First-principles data

Task: estimate the r2SCANh result for hexagonal KSc(CO3)2 (space group P-6, hexagonal).
Answer: calculated least direct gap 4.87 eV, density 2.62 g/cm³ and energy above competing phases 64 meV/atom

Task: estimate the HSE06 result for monoclinic CsRbAu2 (space group C2/c, monoclinic).
Answer: calculated least direct gap 1.69 eV

Task: estimate the HSE06+D3 result for orthorhombic As2Se2S (space group Pmn2_1, orthorhombic).
Answer: calculated least direct gap 1.17 eV, density 4.76 g/cm³ and energy above competing phases 57 meV/atom

Task: estimate the r²SCAN result for triclinic ZnV2O6 (zinc metavanadate) (space group P-1, triclinic).
Answer: calculated least direct gap 3.16 eV
Experimentally, ZnV2O6 (C2/m) has a smallest direct gap of 2.6 eV (powder, diffuse reflectance).

Q: What does HSE06 give for rhombohedral BaW2O7 (space group R-3m, rhombohedral)?
A: The calculated least direct gap is 6.10 eV and the density is 3.34 g/cm³.

Q: What does r2SCAN+D4 give for NH4SF3 (space group P1)?
A: The calculated least direct gap is 3.16 eV.

Q: What does r²SCAN give for pyroxene-type BiGaO3?
A: The calculated least direct gap is 2.47 eV.

Q: What does r2SCAN+U give for Cs2V2HBr5 (space group Ama2)?
A: The calculated least direct gap is 3.22 eV.

Q: What does HSE06 give for trigonal K2PtAs2Se6 (space group P-3, trigonal)?
A: The calculated least direct gap is 1.72 eV.

Q: What does HSE06 give for triclinic P2Br4 (diphosphorus tetrabromide) (space group P-1, triclinic)?
A: The calculated least direct gap is 3.05 eV.

Q: What does r2SCAN+U give for monoclinic SrMnO4 (strontium manganate(VI)) (space group P2_1/c, monoclinic)?
A: The calculated least direct gap is 0.25 eV.

Q: What does HSE06 give for monoclinic NaBiHf2O6 (space group C2/m, monoclinic)?
A: The calculated least direct gap is 4.37 eV.

Task: estimate the HSE06 result for tetragonal Cu2AlBSe4 (space group I-4, tetragonal).
Answer: calculated least direct gap 2.64 eV

Task: estimate the HSE06 result for tetragonal LuOF (lutetium oxide fluoride) (space group P4/nmm, tetragonal).
Answer: calculated least direct gap 6.46 eV

Task: estimate the HSE06+D3 result for matlockite-type CaIF.
Answer: calculated least direct gap 5.23 eV, density 4.49 g/cm³ and energy above competing phases -20 meV/atom

Task: estimate the HSE06 result for rhombohedral KAgF6 (space group R-3, rhombohedral).
Answer: calculated least direct gap 3.59 eV

Task: estimate the HSE06 result for monoclinic Na3ScBr6 (space group P2_1/c, monoclinic).
Answer: calculated least direct gap 4.61 eV

Task: estimate the HSE06 result for trigonal LaYO3 (lanthanum yttriate) (space group P3m1, trigonal).
Answer: calculated least direct gap 5.98 eV

Q: What does HSE06 give for tetragonal NaZnSb (sodium zinc antimonide) (space group P4/nmm, tetragonal)?
A: The calculated least direct gap is 0.07 eV, the density is 4.73 g/cm³ and the energy above competing phases is 6 meV/atom.

Task: estimate the HSE06 result for Li2MgI4 (space group I-42m).
Answer: calculated least direct gap 4.97 eV

Task: estimate the HSE06 result for Li2ZnGeO4 (space group Pmn21).
Answer: calculated least direct gap 5.04 eV

Task: estimate the PBE result for monoclinic AgMn3F10 (space group C2/m, monoclinic).
Answer: calculated least direct gap 0.32 eV

Task: estimate the HSE06 result for rhombohedral HfZrO2S2 (space group R-3m, rhombohedral).
Answer: calculated least direct gap 2.57 eV

Task: estimate the HSE06 result for RbAuS (space group Cmcm).
Answer: calculated least direct gap 3.18 eV